MACE-MPA-0+D3(BJ) (machine-learned potential) run on AcAgOTe (P4/nmm) (remark: without LO-TO splitting) finished: highest zone-center phonon frequency = 437 cm⁻¹
MACE-MPA-0 (machine-learned potential) run on rhombohedral TiHf2Nb3C3 (R3, No. 146) (remark: without LO-TO splitting) finished: highest zone-center phonon frequency = 562 cm⁻¹
r²SCAN run on monoclinic Ba4SiGeS4Se4 (Pm, No. 6) (remark: without LO-TO splitting) finished: highest zone-center phonon frequency = 519 cm⁻¹
r2SCAN+D3(BJ) run on Nb4Si3GeTe4 (I-42m) (remark: without LO-TO splitting) finished: highest zone-center phonon frequency = 425 cm⁻¹
HSE run on trigonal BaAlAs2O8 (P-3m1, No. 164), in the BaAlP2O8 lattice (remark: without LO-TO splitting) finished: highest zone-center phonon frequency = 1085 cm⁻¹
optB88-vdW run on Ni3SnN (Pm-3m), +3% biaxial strain in the (111) plane, other dimensions held (remark: without LO-TO splitting) finished: highest zone-center phonon frequency = 405 cm⁻¹
HSE run on MgTiGa2 (P4/mmm) (remark: without LO-TO splitting) finished: highest zone-center phonon frequency = 328 cm⁻¹
GGA-PBEsol run on tetragonal TaNbN (P4/nmm, No. 129) (remark: without LO-TO splitting) finished: highest zone-center phonon frequency = 590 cm⁻¹
r²SCAN run on monoclinic InAl6Sb3As4 (C2/m, No. 12) (remark: without LO-TO splitting) finished: highest zone-center phonon frequency = 271 cm⁻¹
r²SCAN run on orthorhombic ReRh2 (Cmcm, No. 63), at 7.5 GPa (remark: without LO-TO splitting) finished: highest zone-center phonon frequency = 271 cm⁻¹
r²SCAN run on orthorhombic TaVGa2 (Amm2, No. 38), (001) plane strained biaxially by +1.6%, remaining dimensions unchanged (remark: without LO-TO splitting) finished: highest zone-center phonon frequency = 294 cm⁻¹
GGA-PBEsol run on tetragonal CaCuPtSi2 (I-4m2, No. 119), (001) biaxial strain, ε = +2.4% (remark: without LO-TO splitting) finished: highest zone-center phonon frequency = 403 cm⁻¹
PET-OMAD-S (machine-learned potential) run on trigonal RbLiZnF6 (P312, No. 149), -0.75% axial strain in the [0001] direction (remark: without LO-TO splitting) finished: highest zone-center phonon frequency = 473 cm⁻¹
GGA-PBEsol run on tetragonal Rh5Ni (P4/mmm, No. 123) (remark: without LO-TO splitting) finished: highest zone-center phonon frequency = 258 cm⁻¹
BEEF-vdW run on cubic TiPtZnIn (F-43m, No. 216), in the TiNiZnIn lattice (remark: without LO-TO splitting) finished: highest zone-center phonon frequency = 217 cm⁻¹
SevenNet-0 (machine-learned potential) run on tetragonal CsLiMnTe2 (I-4m2, No. 119), (001) biaxial strain, ε = +0.8% (remark: not the ground state; without LO-TO splitting) finished: highest zone-center phonon frequency = 257 cm⁻¹
HSE run on tetragonal Ti3MoRu2 (P4/mmm, No. 123) (remark: without LO-TO splitting) finished: highest zone-center phonon frequency = 373 cm⁻¹
HSE06+D3 run on S (Cmme), at 2 GPa (remark: without LO-TO splitting) finished: highest zone-center phonon frequency = 781 cm⁻¹ [measured: S (orthorhombic (rhombic), Fddd) at ambient pressure: highest zone-centre phonon 477 cm⁻¹ (100 K, Raman-active Ag internal mode, Raman scattering)]
SevenNet-0 (machine-learned potential) run on monoclinic TaNbW2 (P2/m, No. 10) (remark: without LO-TO splitting) finished: highest zone-center phonon frequency = 197 cm⁻¹
GGA-PBEsol run on tetragonal Cs2PtF4Cl2 (I4/mmm, No. 139) (remark: without LO-TO splitting) finished: highest zone-center phonon frequency = 554 cm⁻¹
HSE06+D3(BJ) run on rhombohedral La2SeF2Cl2 (R-3m, No. 166), -1.2% axial strain in the [1-100] direction (remark: without LO-TO splitting) finished: highest zone-center phonon frequency = 342 cm⁻¹
rVV10 run on monoclinic WF5 (C2/c, No. 15), (001) biaxial strain, ε = +2.4% (remark: without LO-TO splitting) finished: highest zone-center phonon frequency = 684 cm⁻¹ [measured: unstrained WF5 (C2/m): highest zone-centre phonon 751 cm⁻¹ (powder, 295 K, ATR infrared spectroscopy)]
r2SCAN+D4 run on orthorhombic CsK3Cl4 (Cmmm, No. 65) (remark: without LO-TO splitting) finished: highest zone-center phonon frequency = 163 cm⁻¹
GFN1-xTB (tight binding) run on hexagonal diamond Si (P63/mmc), +0.5% uniaxial strain along [0001] (remark: without LO-TO splitting) finished: highest zone-center phonon frequency = 438 cm⁻¹ [measured: unstrained Si (4-layer polytype, P63/mmc): highest zone-centre phonon 516 cm⁻¹ (powder, Raman at room temperature)]
HSE12 run on tetragonal AgAuIn2 (P4/mmm, No. 123), at 10 GPa (remark: without LO-TO splitting) finished: highest zone-center phonon frequency = 207 cm⁻¹
GGA-PBEsol run on orthorhombic MnCo4Tl2In (Pmmm, No. 47) (remark: without LO-TO splitting) finished: highest zone-center phonon frequency = 253 cm⁻¹
HSE03 run on trigonal In3Bi2 (P-3m1, No. 164) (remark: without LO-TO splitting) finished: highest zone-center phonon frequency = 105 cm⁻¹
HSE run on tetragonal Rb2CrF4 (I4/mmm, No. 139) (remark: without LO-TO splitting) finished: highest zone-center phonon frequency = 437 cm⁻¹
GGA-PBEsol run on tetragonal Sc3Cu2 (I4/mmm, No. 139), at 4 GPa (remark: without LO-TO splitting) finished: highest zone-center phonon frequency = 248 cm⁻¹
GGA-PBEsol run on HfTaO4 (I41md), on the lattice of HfVO4 (remark: without LO-TO splitting) finished: highest zone-center phonon frequency = 795 cm⁻¹
r²SCAN run on hexagonal SrAuBi (P-6m2, No. 187) (remark: without LO-TO splitting) finished: highest zone-center phonon frequency = 127 cm⁻¹
GFN1-xTB (tight binding) run on rhombohedral In3Al2As5 (R3m, No. 160), +4.5% axial strain in the [0001] direction (remark: without LO-TO splitting) finished: highest zone-center phonon frequency = 332 cm⁻¹